First-principles data

At the AM05 level, AlGeNi2 (Fm-3m) (same cell size and shape as Ni2MnGe) shows an electronic density of states near the Fermi level (within about 0.2 eV) of 0.338 states/eV per atom, an average electron speed at the Fermi level of 7.167 10⁵ m/s and a max. atomic spin moment ms of 0.000 μB.
At the WC level, MoSi2Ti (P2_1/m) (uniaxial strain ∥ [001]: -3.6%) shows an electronic density of states near the Fermi level (within about 0.2 eV) of 0.433 states/eV per atom.
According to WC, InAlNAs (R3m) has an electronic density of states near the Fermi level (within about 0.2 eV) of 0.097 states/eV per atom.
According to DFT (PBEsol), CuNi2Ti (Fm-3m) (same cell size and shape as TiNi2Au) has an electronic density of states near the Fermi level (within about 0.2 eV) of 0.969 states/eV per atom, an average electron speed at the Fermi level of 3.264 10⁵ m/s and a max. atomic spin moment ms of 0.000 μB.
At the DFT (PBEsol) level, Al4Cu2IrNi (Pmm2) (same cell size and shape as IrPt2NiAl4) shows an electronic density of states near the Fermi level (within about 0.2 eV) of 0.331 states/eV per atom.
At the LAK level, Ga4NAs3 (R3m) shows an electronic density of states near the Fermi level (within about 0.2 eV) of 0.064 states/eV per atom.
At the BLYP level, Hg6MgTi (P-6m2) shows an electronic density of states near the Fermi level (within about 0.2 eV) of 0.686 states/eV per atom.
At the DFT (r2SCAN) level, CaCuP (P6_3/mmc) (+3% uniaxial deformation along [0001], cell otherwise fixed) shows an electronic density of states near the Fermi level (within about 0.2 eV) of 0.133 states/eV per atom, an E_strain of 5.462 meV per atom and a uniaxial stress (tension positive) of 3.111 GPa.
At the DFT (PBE) level, AlAsGa2N2 (I-4m2) shows an electronic density of states near the Fermi level (within about 0.2 eV) of 0.073 states/eV per atom.
According to DFT (PBE), CuRu3Al2 (P-3m1) (on the lattice of NbRu3Al2) has an electronic density of states near the Fermi level (within about 0.2 eV) of 1.244 states/eV per atom, a Drude plasma energy ħω_p averaged over directions of 4.448 eV, an intraband plasma frequency ωp (E ∥ ab) of 4.695 eV, a Drude plasma energy ħω_p along the c axis of 3.907 eV, a (ρλ)_avg over directions of 7.824 10⁻¹⁶ Ω m² and a basal-plane ρλ of 7.153 10⁻¹⁶ Ω m².
At the rVV10 level, C2HfTa (R3m) shows an electronic density of states near the Fermi level (within about 0.2 eV) of 0.351 states/eV per atom and an average electron speed at the Fermi level of 5.065 10⁵ m/s.
At the PW91 level, CGeSi2 (P3m1) shows an electronic density of states near the Fermi level (within about 0.2 eV) of 0.142 states/eV per atom.
At the DFT (LDA) level, FeSi (iron monosilicide) (P6_3/mmc) (starting prototype: NiAs) shows an electronic density of states near the Fermi level (within about 0.2 eV) of 0.732 states/eV per atom, an average electron speed at the Fermi level of 3.709 10⁵ m/s, a spin polarization around the Fermi energy of -18.89 % and a max. atomic spin moment ms of 0.961 μB.
At the DFT (PBEsol) level, Ir4TiZr (F-43m) (at 5 GPa) shows an electronic density of states near the Fermi level (within about 0.2 eV) of 1.058 states/eV per atom.
According to PBE+D3(BJ), ScTe4V (P-6m2) has an electronic density of states near the Fermi level (within about 0.2 eV) of 0.543 states/eV per atom, a spin polarization around the Fermi energy of -4.01 % and a max. atomic spin moment ms of 0.921 μB.
According to DFT (PBE), CoGa5Ti (P4/mmm) has an electronic density of states near the Fermi level (within about 0.2 eV) of 0.440 states/eV per atom.
At the DFT (LDA) level, NiPt (P-6m2) (uniaxial strain ∥ [0001]: +3.6%) shows an electronic density of states near the Fermi level (within about 0.2 eV) of 1.787 states/eV per atom, an average electron speed at the Fermi level of 2.487 10⁵ m/s, a spin polarization around the Fermi energy of -72.87 %, a max. atomic spin moment ms of 0.759 μB and a uniaxial stress (tension positive) of 9.483 GPa. Experimentally, unstrained Ni0.5Pt0.5 (alloy, Fm-3m) has an ordered moment of 0.28 μB (for Ni, magnetic diffuse neutron scattering).
According to DFT (PBEsol), TiTaSiGe (Pmmm) (+0.75% biaxial strain in the (001) plane) has an electronic density of states near the Fermi level (within about 0.2 eV) of 0.482 states/eV per atom, an E_strain of 1.076 meV per atom and a mean in-plane normal stress in the tension-positive convention of 1.473 GPa.
According to DFT (r2SCAN), Cu3LiNi3Sn (Amm2) has an electronic density of states near the Fermi level (within about 0.2 eV) of 0.480 states/eV per atom.
According to DFT (r2SCAN), C4Si3Ta (Pm) (at 3 GPa) has an electronic density of states near the Fermi level (within about 0.2 eV) of 0.266 states/eV per atom.
According to DFT (PBE), MnFeNi2 (Pmmm) (-2.4% uniaxial strain along [001]) has an electronic density of states near the Fermi level (within about 0.2 eV) of 0.939 states/eV per atom, a spin polarization around the Fermi energy of -33.10 %, a max. atomic spin moment ms of 3.242 μB, an E_strain of 2.531 meV per atom and a uniaxial stress (tension positive) of -2.099 GPa.
According to DFT (PBEsol), Ge4Hf2NbTa (Pmmm) (-1.2% (001) biaxial strain) has an electronic density of states near the Fermi level (within about 0.2 eV) of 0.458 states/eV per atom, an E_strain of 2.705 meV per atom and a mean in-plane normal stress in the tension-positive convention of -2.094 GPa.
At the DFT (PBE) level, Co6FeMn (P4/mmm) shows an electronic density of states near the Fermi level (within about 0.2 eV) of 1.406 states/eV per atom.
According to DFT (PBE), GeNa2Zn (Cmcm) ([010], [100] shear strain component = +2.4%) (remark: doubtful) has an electronic density of states near the Fermi level (within about 0.2 eV) of 0.084 states/eV per atom.